Calculated properties

Calculations on CuSn2Sb3 in P3m1 with DFT (r2SCAN) yield an average volume per atom of 28.0 Å³/atom.
With DFT (r2SCAN), we obtain for HfSc5N5 in C2/m, monoclinic an average volume per atom of 12.5 Å³/atom.
Calculations on InTcHf2 in P4/mmm, tetragonal with DFT (r2SCAN) yield an average volume per atom of 19.4 Å³/atom.
In the lab, AlScCO (R-3m) shows a volume of 11.55 Å³/atom (293 K, diffraction). With DFT (r2SCAN), we obtain for AlScCO in R-3m, rhombohedral an average volume per atom of 11.6 Å³/atom.
Calculations on NbTi2O6 in C2, monoclinic with DFT (r2SCAN) yield an average volume per atom of 10.8 Å³/atom.
Calculations on ScCa2O3 in Immm, orthorhombic with DFT (r2SCAN) yield an average volume per atom of 12.6 Å³/atom.
Experiment gives Sn2GaNb5 (I4/mcm) a volume of 18.13 Å³/atom (diffraction). With DFT (r2SCAN), we obtain for Sn2GaNb5 in I4/mcm, tetragonal an average volume per atom of 18.4 Å³/atom.
With DFT (r2SCAN), we obtain for AlFe8Nb3 in P3m1, trigonal an average volume per atom of 13.4 Å³/atom.
With DFT (r2SCAN), we obtain for Al5Cu2Zr in I4/mmm, tetragonal an average volume per atom of 15.0 Å³/atom.
With DFT (r2SCAN), we obtain for ZnIrZr2 in P2_1/m, monoclinic an average volume per atom of 18.7 Å³/atom.
In experiments on RbTaO3 (C2/m), the volume is 16.53 Å³/atom (diffraction). With DFT (r2SCAN), we obtain for RbTaO3 in Pm-3m an average volume per atom of 13.1 Å³/atom.
Experimentally, MnB2 (P6/mmm) has a volume of 7.93 Å³/atom (diffraction). With DFT (r2SCAN), we obtain for ReB2-type MnB2 (ISPIN = 1) an average volume per atom of 7.6 Å³/atom.
Calculations on In2GeSe in I-42d, tetragonal with r2SCAN+rVV10 yield an average volume per atom of 29.2 Å³/atom.
With DFT (r2SCAN), we obtain for T2-Ta5SiB2 in I4/mcm an average volume per atom of 13.9 Å³/atom.
Calculations on Pd3Sc2 in Cmcm, orthorhombic with DFT (r2SCAN) yield an average volume per atom of 17.1 Å³/atom.
With DFT (r2SCAN), we obtain for Sn6Mn6Hf in P6/mmm, hexagonal an average volume per atom of 18.6 Å³/atom.
With r2SCAN+rVV10, we obtain for SrPdPtBi2 in P21/m an average volume per atom of 25.1 Å³/atom.
In experiments on AlBO3 (R-3c), the volume is 7.91 Å³/atom (diffraction). With DFT (r2SCAN), we obtain for calcite-type AlBO3 an average volume per atom of 7.9 Å³/atom.
With DFT (r2SCAN), we obtain for Hg2Ca3 in P4/mbm, tetragonal an average volume per atom of 30.2 Å³/atom.
With DFT (r2SCAN), we obtain for V2TaC in Cmcm, orthorhombic an average volume per atom of 11.8 Å³/atom.
Calculations on La2Ni4ZnGe3 in P-4m2 with DFT (r2SCAN) yield an average volume per atom of 17.0 Å³/atom.
Calculations on AlNiGe in F-43m, cubic with DFT (r2SCAN) yield an average volume per atom of 14.6 Å³/atom.
With DFT (r2SCAN), we obtain for CuCdGaS3 in C2221 an average volume per atom of 20.7 Å³/atom.
Calculations on NiNbB3 in Cmcm, orthorhombic with DFT (r2SCAN) yield an average volume per atom of 8.8 Å³/atom.
With DFT (r2SCAN), we obtain for CuBa2O2Se in P4/mmm, tetragonal an average volume per atom of 20.1 Å³/atom.
With r2SCAN+rVV10, we obtain for ZnMg2S3 in Cc, monoclinic an average volume per atom of 21.4 Å³/atom.
With DFT (r2SCAN), we obtain for GaTi2C MAX phase in P6_3/mmc, hexagonal an average volume per atom of 13.6 Å³/atom.
When CdSe (P63mc) is measured, the volume is 28.05 Å³/atom (diffraction). With r2SCAN+rVV10, we obtain for zinc-blende CdSe in F-43m an average volume per atom of 28.4 Å³/atom.
With DFT (r2SCAN), we obtain for SbSiTe3 in R-3, rhombohedral an average volume per atom of 34.1 Å³/atom.
Calculations on YCu2Ge2 in I4/mmm with DFT (r2SCAN) yield an average volume per atom of 16.7 Å³/atom.
Calculations on Ir3Rh2 in I4/mmm, tetragonal with DFT (r2SCAN) yield an average volume per atom of 14.0 Å³/atom.
Calculations on Ni4CaP3 in P4/mmm, tetragonal with DFT (r2SCAN) yield an average volume per atom of 13.2 Å³/atom.